Calculated properties

LiBa2AgP2 (P-6m2) was studied in SOGGA, where its calculated largest E_g near the Fermi energy equals 0.437 eV and its calculated energy gap between occupied and unoccupied states equals 0.437 eV.
Within DD-RSH-CAM, Pb substituting for Al (4-fold site) in theta-Al2O3 (C2/m) (1 in 16) (remark: doubtful) is found to have a calculated largest E_g near the Fermi energy of 3.125 eV. In experiments on undoped Al2O3 (θ, C2/m), the band gap is 7.4 eV.
Within r2SCAN, a neutral Ga-on-In antisite (site 1 of 3) in In3GaAl4P8 (P3m1) (48-atom cell) is found to have a calculated largest E_g near the Fermi energy of 1.311 eV and a calculated energy gap between occupied and unoccupied states of 1.311 eV.
Within revPBE0, Ru substituting for Al in chalcopyrite AgAlS2 (I-42d) (substituted fraction x = 1/10) is found to have a calculated largest E_g near the Fermi energy of 1.937 eV, a calculated energy gap between occupied and unoccupied states of 1.937 eV, a net spin magnetisation per cell of 1 μB and a maximum spin magnetic moment on a single atom of 0.631 μB. As measured, AgAlS2 (I-42d) has a band gap of 3.19 eV (the energy of the direct band-edge exciton, at 300 K, by thermoreflectance spectroscopy, on a single crystal).
Si substituting for P in LaPO4 (P6_222) (substituted fraction x = 1/6) was studied in PBEsol, where its calculated largest E_g near the Fermi energy equals 4.924 eV and its calculated energy gap between occupied and unoccupied states equals 0.000 eV. Experiment gives undoped LaPO4 (P21/c) a band gap of 8.7 eV.
Bi substituting for Te in KHgTlTe (F-43m) (substituted fraction x = 1/8) was studied in TASK, where its calculated largest E_g near the Fermi energy equals 1.542 eV and its calculated energy gap between occupied and unoccupied states equals 0.000 eV.
Within r2SCAN, Ga substituting for Ge in TiGeN2O (Cc) (1 in 6) is found to have a calculated largest E_g near the Fermi energy of 2.848 eV and a calculated energy gap between occupied and unoccupied states of 0.000 eV.
Pb substituting for Ag in Ag2CdGeS4 (I-42m) (substituted fraction x = 1/8) was studied in TASK, where its calculated largest E_g near the Fermi energy equals 1.616 eV and its calculated energy gap between occupied and unoccupied states equals 0.000 eV. Experiment gives undoped Ag2CdGeS4 (orthorhombic, Pna2_1, Pna21) a band gap of 2.32 eV.